Simulation summary

NbNF$_{2}$ [#61] by r2SCAN+rVV10 => formation energy from the elements -2.47 eV/atom
BiSeO$_{2}$ [#2] by r2SCAN+rVV10 => net spin moment 0.00 μ_B/atom
Li$_{4}$AsN$_{3}$ [#73], (123) face by DFT-r2SCAN => surface formation energy 1.31 J m⁻²
BPF$_{6}$ [#143] by r2SCAN+rVV10 => calculated smallest direct band-gap energy E$_{g}$,dir 5.08 eV
InNbWN$_{4}$ [#91] by DFT-r2SCAN => crystallographic density D$_{x}$ 8.60 g/cm3, formation energy with respect to competing phases 116 meV per atom, cohesive energy of the solid 5.66 eV/atom, DOS at E$_{F}$ 0.40 per eV per atom
Sr2ScO3Cl [P4/nmm], compare: mixture by DFT-PBEsol => electronic band gap from the PBE functional revised for solids (PBEsol) 3.97 eV
AgAu$_{5}$Se$_{3}$ [#12] by r2SCAN+rVV10 => formation energy from the elements -0.05 eV/atom
P$_{2}$O$_{5}$ [#4] by r2SCAN+rVV10 => modulus of elasticity in shear 18.3 GPa, E-modulus 45.9 GPa; vs experimental value: P2O5 (amorphous): shear modulus = 12.1 GPa, Young's modulus = 31.4 GPa
LiSbO$_{3}$ [#52] by DFT-r2SCAN => crystallographic density D$_{x}$ 5.42 g/cm3, formation energy with respect to competing phases -51 meV per atom, cohesive energy of the solid 4.38 eV/atom
InVO$_{4}$ [#141] by DFT-HSE06 => calculated E$_{gap}$ 4.16 eV
Ti$_{3}$AlP$_{4}$ [#156] by r2SCAN+rVV10 => crystallographic density D$_{x}$ 3.70 g/cm3, formation energy with respect to competing phases 67 meV per atom
LaMn$_{2}$SnBi$_{5}$ [#160] by r2SCAN+rVV10 (remark: the magnetic order is undecided) => largest atom-resolved magnetic moment 4.10 μB, magnetization 0.16 T, modulus of the electron spin polarization P(E$_{F}$) 18 %, E(lowest non-FM order) − E(FM) -45 meV per magnetic atom
LiBC2O6 [C2], (10-1) surface by DFT-r2SCAN => surface formation energy 0.63 J m⁻²
RbBa3CrTiRu2O12 [Cmme] by DFT-r2SCAN => incompressibility 172 GPa
InMoO$_{3}$ [#161], start: HSE06 by spin-polarised G0W0 from HSE06 => HSE06+G0W0 offset of the lowest empty d level above the conduction band minimum 1.74 eV
Sn$_{3}$O$_{4}$ [#12] by r2SCAN+rVV10 => volume per atom 16.1 A^3/atom
AuIrO$_{3}$ [#10] by the learned potential PET-MAD, at its own relaxed structure and not DFT's => mean atomic volume of the MLFF-optimized structure 12.72 A^3/atom, MLIP formation energy (MLIP-relaxed structures) -0.568 eV/atom, energy relative to competing phases from a machine-learning potential at its own optimized geometries 49 meV per atom
ZrNbMn$_{3}$Zn [#164] by DFT-r2SCAN => incompressibility 102 GPa
Na$_{2}$S$_{5}$ [#62] by DFT-HSE06 => calculated E$_{gap}$ 2.37 eV
CrSe [#139] by DFT-r2SCAN => volume per atom 23.0 A^3/atom; vs experimental value: CrSe (P63/mmc): volume = 17.69 Å³/atom (diffraction)
ordered Cs$_{0.5}$Li$_{0.5}$Ge [#227] by DFT-r2SCAN => crystallographic density D$_{x}$ 3.78 g/cm3, formation energy with respect to competing phases 8 meV per atom, cohesive energy of the solid 2.82 eV/atom
In$_{3}$As$_{5}$F$_{12}$ [#9] by DFT-HSE06 => calculated E$_{gap}$ 2.51 eV
ZrReSi [#189] by the RPA on formation and cohesion (on r2SCAN's orbitals) => E$_{coh}$ (RPA) 6.88 eV/atom
Ag$_{2}$ScSbO$_{5}$ [#143] by r2SCAN+rVV10 => formation energy from the elements -1.75 eV/atom